monoclinic PtCu (#12), ordered C2/m structure / GGA-PBEsol / mean density of states in a window of roughly ±0.4 eV centred on E$_F$ 0.658 states/eV per atom / orientationally averaged unscreened plasma frequency 4.827 eV / orientationally averaged ρλ figure of merit 11.18 10⁻¹⁶ Ω m² / configurational energy (R$\bar{3}$m ordering taken as zero) 51.45 meV atom⁻¹
tetragonal Co$_2$Pt$_3$Si$_{10}$ (#139), (001) plane strained biaxially by +2.4% / r²SCAN / perpendicular strain ε$_⊥$ along the (001) normal -2.927 %
orthorhombic Mo$_4$IrPt$_2$Ag (#25) / MACE-MPA-0 (machine-learned potential) (remark: without LO-TO splitting) / top zone-centre optical mode 216 1/cm
wurtzite InAs / HSE06 / calculated VBM–CBM gap 0.19 eV; vs experiment: InAs (wurtzite, P63mc): band gap 0.44 eV (nanostructure, 300 K, polarized photocurrent spectroscopy)
triclinic LiH$_4$CoO$_4$ (#2) / rVV10 (remark: doubtful) / m$_e$* 1.08 m0
hexagonal ordered InGa$_{0.5}$Al$_{0.5}$Se$_3$ (#187) / GGA-PBEsol / density 5.470 g/cc / average nearest-neighbor distance ⟨d$_{NN}$⟩ 2.565 angstrom / lattice parameter along the a axis 4.171 angstrom / c 16.12 angstrom / average distance from the Se site to its first coordination shell 2.602 angstrom
trigonal ordered Sr$_{0.5}$Ca$_{0.5}$CuSb (#164), uniaxially strained by +2% along [0001] / PET-OMat-S (machine-learned potential) / average volume per atom 25.2 Å3/atom
trigonal InGa$_2$PAs$_2$ (#156) / r²SCAN / average volume per atom 23.8 Å3/atom
Pb2SnTiO6 (Fm-3m), -2.25% biaxial strain in the (001) plane, other dimensions held / GGA-PBE / hole conductivity effective mass (directional harmonic mean) 0.451 m0
orthorhombic BaPbHf$_2$O$_6$ (#38) / LDA (remark: doubtful) / hole conductivity effective mass (directional harmonic mean) 1.571 m0
monoclinic Mg$_2$ZnO$_3$ (#12), (001) plane strained biaxially by -2% / GGA-PBEsol (remark: without LO-TO splitting) / top zone-centre optical mode 597 1/cm
trigonal Ag$_2$CuIn (#156) / r²SCAN / mean density of states in a window of roughly ±0.2 eV centred on E$_F$ 0.274 states/eV per atom / ⟨v$_F$⟩ 10.85 10⁵ m/s
wurtzite InN / GFN1-xTB (tight binding) / G$_H$ 28.56 GPa / VRH Young's modulus 76.24 GPa / elastic stiffness coefficient c$_{11}$ 118.8 GPa / elastic stiffness coefficient c$_{12}$ 57.00 GPa / elastic stiffness coefficient c$_{13}$ 52.36 GPa / elastic stiffness coefficient c$_{33}$ 131.1 GPa; vs experiment: C12 104 GPa (wurtzite, 300 K); InN (P63mc): C11 225 GPa (film, grazing-incidence inelastic x-ray scattering), C13 108 GPa (film, grazing-incidence inelastic x-ray scattering), C33 265 GPa (film, grazing-incidence inelastic x-ray scattering)
cubic perovskite CsGeI$_3$ / rev-vdW-DF2 / calculated VBM–CBM gap 0.64 eV; vs experiment: CsGeI3 (R3m): band gap 1.6 eV
FeCuSi4 (R-3m) / PET-OMat-S (machine-learned potential) / average volume per atom 13.6 Å3/atom
Ge2SSe, sheet, +1% biaxial strain in its plane / rev-vdW-DF2 / calculated VBM–CBM gap 1.37 eV
rhombohedral InGaO$_3$ (#155), (10$\bar{1}$0) plane strained biaxially by -0.75% / HSE06@PBE / calculated E$_g$^dir 3.089 eV; vs experiment: unstrained InGaO3 (β-Ga2O3 type, C2/m): band gap 3.3 eV (approximate)
CdZnSe2 (Cm), -1.6% biaxial strain in the (001) plane / Stillinger-Weber (force field) / average volume per atom 24.6 Å3/atom
Sb2SeTe2, sheet, -0.5% biaxial strain in its plane / GGA-PBE / average nearest-neighbor distance ⟨d$_{NN}$⟩ 3.003 angstrom / thickness between the outermost atoms 7.133 angstrom / minimum first-shell coordination distance d$_{min}$ of Sb 2.996 angstrom / maximum distance from Sb to its first-shell neighbors 3.032 angstrom
rhombohedral ordered MgGa$_{0.5}$In$_{1.5}$O$_4$ (#166) / MACE-MPA-0 (machine-learned potential) / elastic stiffness coefficient c$_{44}$ 53.10 GPa / Poisson's ratio (Voigt–Reuss–Hill average) 0.307 / longitudinal sound velocity v$_l$ (polycrystalline) 6.122 km s⁻¹ / transverse wave speed c$_T$ in a polycrystalline solid 3.231 km s⁻¹ / Debye characteristic temperature from elastic data 462.5 K
orthorhombic HfNiGeSi (#31) / GGA-PBEsol / E$_{form}$ -0.51 eV per atom
cubic SnO$_2$ (#205), (111) plane strained biaxially by -2% / GGA-PBE / E$_{strain}$ 11.52 meV atom⁻¹ / average in-plane stress (σ$_{xx}$ + σ$_{yy}$)/2 (tensile > 0) -8.019 GPa
orthorhombic HfTa$_2$C$_3$ (#71), (001) plane strained biaxially by -0.5% / r²SCAN / average volume per atom 11.4 Å3/atom
KLaZr2O6 (P4/mmm) / GGA-PBE / elastic stiffness coefficient c$_{33}$ 319.5 GPa / elastic stiffness coefficient c$_{44}$ 68.07 GPa / Poisson's ratio (Voigt–Reuss–Hill average) 0.273 / longitudinal sound velocity v$_l$ (polycrystalline) 7.087 km s⁻¹ / transverse wave speed c$_T$ in a polycrystalline solid 3.958 km s⁻¹ / Debye characteristic temperature from elastic data 539.9 K
1T-TiSe2 (P-3m1), -2.4% biaxial strain in the (0001) plane / LDA / mean density of states in a window of roughly ±0.2 eV centred on E$_F$ 0.329 states/eV per atom / ⟨v$_F$⟩ 4.826 10⁵ m/s / E$_{strain}$ 11.10 meV atom⁻¹ / average in-plane stress (σ$_{xx}$ + σ$_{yy}$)/2 (tensile > 0) -3.776 GPa
rhombohedral YAlO$_3$ (#167), (0001) plane strained biaxially by -1.5% / GGA-PBE / lattice parameter along the a axis 5.226 angstrom / c 12.85 angstrom / density 5.374 g/cc / average nearest-neighbor distance ⟨d$_{NN}$⟩ 1.957 angstrom / minimum first-shell coordination distance d$_{min}$ of Y 2.228 angstrom / maximum distance from Y to its first-shell neighbors 2.228 angstrom; vs experiment: YAlO3 (orthorhombic, Pnma): density 5.35 g/cm³ (single crystal, undoped)
hexagonal KNiAs$_3$O$_9$ (#188) / PBE+U / E$_{form}$ -1.70 eV per atom
trigonal In$_5$GaN$_6$ (#156) / r²SCAN / average volume per atom 14.9 Å3/atom
orthorhombic LaNbSi$_2$ (#31) / PET-MAD-S 1.6 (machine-learned potential) / G$_H$ 65.49 GPa / VRH Young's modulus 162.1 GPa
WSSe, sheet, +2% biaxial strain in its plane / RPBE (remark: doubtful) / electron affinity (EA) 4.54 eV
rhombohedral B6 Ba2 O12 Zn1 (R-3, No. 148) / SevenNet-0 (machine-learned potential) / average volume per atom 12.0 Å3/atom; vs experiment: B6 Ba2 O12 Zn1 (P-1): volume 12.31 Å³/atom (diffraction)
PdNi (P-6m2), -1.5% biaxial strain in the (10-10) plane / CHGNet 0.3.0 (machine-learned potential) / E$_{strain}$ 4.384 meV atom⁻¹ / average in-plane stress (σ$_{xx}$ + σ$_{yy}$)/2 (tensile > 0) -3.485 GPa